First-principles data

pyrochlore Mn2Y2O7, +1% biaxial strain in the (110) plane
functional: DFT-PBEsol
mean atomic volume: 11.0 Å³/atom
experimental value: unstrained Mn2Y2O7 (Fd-3m): volume = 11.03 Å³/atom (diffraction)

ordered Ga0.5Al0.5N (space group P3m1)
functional: PET-OMAD-S (machine-learned potential)
total energy with respect to the Pm-ordered phase: 1.488 meV per atom

AlGa5P6 (space group Cm), -2% uniaxial strain along [010]
functional: DFT-PBE
average electron effective mass: 0.34 m_0

Ta2La2O9 (space group C2/m)
functional: r2SCAN+rVV10
remark: doubtful
electronic density of states near the Fermi level (within about 0.4 eV): 0.103 states/eV per atom